Simulation summary

According to PBEsol, Zr3NbC4 (R-3m) (+2% biaxial strain in the (0001) plane) has a density of states within about 0.2 eV of the Fermi level of 0.277 states/eV per atom, an energy relative to the unstrained cell of 15.47 meV/atom and a mean in-plane stress, positive in tension of 9.976 GPa. At the r2SCAN level, NaVPO5 (C2/c) (moments aligned ferromagnetically) shows an energy of formation of -2.60 eV per atom. According to r2SCAN, Sr2GaNbN4 (P4mm) has a hole mass (harmonic mean over directions) of 0.729 m_e. At the PET-OMat-S (machine-learned potential) level, FeNi3B2 (Fmm2) (+1.5% biaxial strain in the (100) plane, other dimensions held) shows an energy relative to the unstrained cell of 6.957 meV/atom and a mean in-plane stress, positive in tension of 8.083 GPa. According to PBE, ScInGa2O6 (P-3m1) has a calculated smallest direct gap of 2.403 eV. According to PBEsol, W3Mo5N8 (C2/m) has a bulk modulus of 393 GPa. At the LDA level, Pb4SiIBr3 (P-43m) (in the unit cell of Ca4SiIBr3) shows a mean distance to the nearest neighbour of 2.870 Å and a mean distance from the Pb site to its 5 nearest neighbours of 2.995 Å. According to HSE06, SiC3 (P-4m2) (+1.5% biaxial strain in the (001) plane) has a calculated band gap of 2.53 eV. According to r2SCAN, PbS (lead sulphide) (F-43m) (remark: doubtful: the cell is unstable against strain in DFT) has an elastic constant C11 of 39.96 GPa, an elastic constant C12 of 38.23 GPa and an elastic constant C44 of -7.97 GPa. According to MACE-MPA-0+D3(BJ) (machine-learned potential), SrAl2TiO6 (R32) has a lowest optical phonon at the zone centre (negative if imaginary) of -351.1 cm⁻¹. According to r2SCAN, La2RuGaO6 (P4/mmm) has a density of states within about 0.2 eV of the Fermi level of 0.172 states/eV per atom, a spin polarisation near the Fermi level of -90.72 % and a largest spin moment on one atom of 0.762 μB. According to PBEsol, Pb2Sc2Te5 (Cm) has a mean electron mass of 0.69 electron masses. According to PBEsol, FeS (R-3m) (on the lattice of MnS) has a density of states within about 0.4 eV of the Fermi level of 1.312 states/eV per atom and a largest spin moment on one atom of 3.159 μB. Experiment gives unstrained FeS (hexagonal) an ordered moment of 4 μB (for Fe, neutron diffraction). At the r2SCAN level, CoTiF6 (Fm-3m) (biaxial ε_∥ = -1.5%, (001) plane) (remark: not the ground state) shows a density of 3.220 g/cm³, a mean distance to the nearest neighbour of 1.872 Å, a shortest distance from Ti to its first shell of neighbours of 1.860 Å and a longest distance from Ti to its first shell of neighbours of 1.863 Å. At the PBE+D3(BJ) level, Sb2Se2Te (R-3m) (+2% biaxial strain in the (0001) plane) shows a lattice constant a of 4.191 Å, a lattice constant c of 27.95 Å, a density of 6.199 g/cm³, a mean distance to the nearest neighbour of 2.899 Å, a shortest distance from Se to its first shell of neighbours of 2.836 Å and a longest distance from Se to its first shell of neighbours of 2.836 Å. Experimentally, unstrained Sb2Se2Te (tetradymite type, R-3m) has a = 4.105 Å. According to PBEsol, K2BiCPO7 (P2_1/m) (+3% uniaxial deformation along [100]) has a calculated band gap of 3.95 eV. At the PBEsol level, RuNiGe2 (Pmn21) (-3% biaxial strain in the (010) plane, other dimensions held) shows an energy relative to the unstrained cell of 32.30 meV/atom and a mean in-plane stress, positive in tension of -13.09 GPa. At the PBEsol+SOC level, Ga5AlP4As2 (Cm) shows a hole mass (harmonic mean over directions) of 0.193 m_e. According to PBEsol, ScAlO3 (scandium orthoaluminate) (Cm) has a bulk modulus of 130 GPa. Experiment gives ScAlO3 (orthorhombic perovskite, Pnma) a bulk modulus of 218 GPa (298 K). According to PBE, HfSe2 (hafnium(IV) selenide) (P4_2/nmc) has a density of 7.734 g/cm³, a mean distance to the nearest neighbour of 2.681 Å, a lattice constant a of 4.621 Å, a lattice constant c of 6.765 Å and a mean distance from the Se site to its 2 nearest neighbours of 2.681 Å. When HfSe2 (P-3m1) is measured, the density is 7.46 g/cm³. At the PBEsol level, Ti3VO8 (C222) (-3% uniaxial strain along [100], other dimensions held) shows a mean distance to the nearest neighbour of 1.892 Å, a shortest distance from V to its first shell of neighbours of 1.875 Å and a longest distance from V to its first shell of neighbours of 1.943 Å. At the PBE level, WLi (Pmma) shows a density of states within about 0.2 eV of the Fermi level of 0.769 states/eV per atom and a mean Fermi velocity of 4.115 10⁵ m/s. According to PBEsol, TaSbO5 (Pm) has a volume of 13.8 Å³ per atom. At the PBE level, PbSiGe2 (R3m) (+2.4% uniaxial deformation along [0001]) shows a density of states within about 0.2 eV of the Fermi level of 0.170 states/eV per atom, a mean Fermi velocity of 6.527 10⁵ m/s, an energy relative to the unstrained cell of 4.091 meV/atom and a uniaxial stress, positive in tension of 1.899 GPa. At the r2SCAN level, a 2D slab of Ge2Bi3SbTe8 (both in-plane lattice constants changed by +1.5%) (remark: doubtful) shows an electron affinity of 4.29 eV. At the PBEsol level, rock-salt cadmium(II) telluride (Fm-3m) shows an energy of formation of -0.26 eV per atom. Experimentally, CdTe (F-43m) has a formation enthalpy of -24 kcal/mol, or -0.52 eV/atom (300 K). According to LDA, Mo4Cr4CN7 (P3m1) (+2.4% biaxial strain in the (0001) plane) (remark: doubtful) has a density of states within about 0.4 eV of the Fermi level of 0.625 states/eV per atom. According to PBE, ScInO3 (R3c) (-1.5% biaxial strain in the (0001) plane) has a lowest optical phonon at the zone centre (negative if imaginary) of 134.9 cm⁻¹. At the r2SCAN level, NiAl (C2/m) shows a volume of 12.2 Å³ per atom. Measurements on NiAl (Pm-3m) find a volume of 11.96 Å³/atom (diffraction). At the SevenNet-l3i5 (machine-learned potential) level, ordered LiInSnSb1.5As0.5 (Fmm2) shows an energy of formation of -0.14 eV per atom. At the PBEsol level, LiHP2O6 (R32) shows a lattice constant a of 4.447 Å, a lattice constant c of 11.83 Å, a density of 4.080 g/cm³ and a mean distance to the nearest neighbour of 1.643 Å. At the PBEsol level, HfZrO4 (Pmmn) (-3% biaxial strain in the (001) plane, other dimensions held) shows a hole mass (harmonic mean over directions) of 1.031 m_e, an energy relative to the unstrained cell of 42.10 meV/atom and a mean in-plane stress, positive in tension of -21.34 GPa.